First-principles data

With PBE+D3(BJ), we obtain for cubic caesium silver antimony bromide a computed direct band gap of 1.889 eV.

Calculations on a sheet of VHfS2Se2 (+2% uniaxial strain along a shortest lattice vector) with DFT (PBEsol) yield a total magnetic moment per atom of 0.18 μ_B/atom.

With DFT (PBEsol), we obtain for ordered HfTa$_{0.5}$Nb$_{0.5}$N$_2$ (P$\bar{6}$m2, No. 187) (P-6m2 order with 20% unlike pairs) a density of states N(E) averaged over approximately E$_F$ ± 0.4 eV of 0.311 states/eV per atom and an energy relative to the P3m1 ordering with 20% unlike pairs of 5.026 meV atom⁻¹.

Calculations on ordered Cs$_{0.5}$Na$_{0.5}$F (R$\bar{3}$m, No. 166) with mBJ (remark: doubtful) yield an average electron effective mass of 0.74 m0.

With DFT (PBEsol), we obtain for ZrN (P63/mmc) a ρ$_{calc}$ of 7.112 g/cm^3, a mean distance to the closest neighbouring atom of 2.311 Å, a length of lattice vector a of 3.170 Å, a lattice constant c of 5.648 Å and an average nearest-neighbor distance at the 6-coordinate Zr site of 2.311 Å. In experiments on ZrN (B1, Fm-3m), the density is 7.3 g/cm³ (X-ray).

Calculations on Ti$_3$AlN$_4$ (P3m1, No. 156) with DFT (LDA) yield a computed VBM–CBM gap of 0.00 eV.

Calculations on SnWO$_5$ (Pmn2$_1$, No. 31) (-3.6% uniaxial strain along [001], other dimensions held) with PET-OMat-S (machine-learned potential) (remark: doubtful) yield an energy difference ΔE with respect to the unstrained lattice of 13.60 meV atom⁻¹ and a uniaxial stress (+ tensile, − compressive) of -8.743 GPa.

Calculations on Li$_7$HfO$_6$ (R3, No. 146) with SevenNet-0 (machine-learned potential) (remark: without LO-TO splitting) yield a highest Γ-point phonon frequency of 640 cm^-1.

Calculations on VMoN$_2$ (P$\bar{3}$m1, No. 164) with DFT (r2SCAN) (remark: doubtful: the cell's symmetry or starting geometry may have kept it from a lower structure) yield an E$_{form}$ of -0.88 eV per atom.

With DFT (PBE), we obtain for In$_2$AlP$_3$ (I$\bar{4}$m2, No. 119) a ρ$_{calc}$ of 3.967 g/cm^3, a mean distance to the closest neighbouring atom of 2.487 Å, a length of lattice vector a of 4.099 Å, a lattice constant c of 17.41 Å and an average nearest-neighbor distance at the 4-coordinate P site of 2.513 Å.

Calculations on CrTiZrN$_3$ (Imm2, No. 44) (-0.5% biaxial strain in the (001) plane) with DFT (PBE) yield an average volume per atom of 10.2 A^3/atom.

With LAK, we obtain for Ruddlesden-Popper distrontium stannate (I4/mmm, No. 139) (+1.5% biaxial strain in the (001) plane) a computed direct band gap of 3.677 eV. In the lab, unstrained Sr2SnO4 (Cmce) shows an optical gap of 4.6 eV (roughly, at an unstated temperature, by optical absorption).

With DFT (PBE), we obtain for a nanosheet of MnI$_2$ (manganese diiodide) (-1% uniaxial strain along a shortest lattice vector) an ionization potential of 5.22 eV.

With PET-OMAD-S (machine-learned potential), we obtain for Zn$_2$PI (P$\bar{6}$m2, No. 187) an average volume per atom of 20.5 A^3/atom.

With DFT (r2SCAN), we obtain for HfNb$_2$Si$_6$ (C222, No. 21) a density of states N(E) averaged over approximately E$_F$ ± 0.2 eV of 0.215 states/eV per atom.

Calculations on ordered In$_{0.5}$Ga$_{0.5}$Bi (P4/mmm, No. 123) with MS2 yield a density of states N(E) averaged over approximately E$_F$ ± 0.2 eV of 0.546 states/eV per atom and a ⟨v$_F$⟩ of 9.486 10⁵ m/s.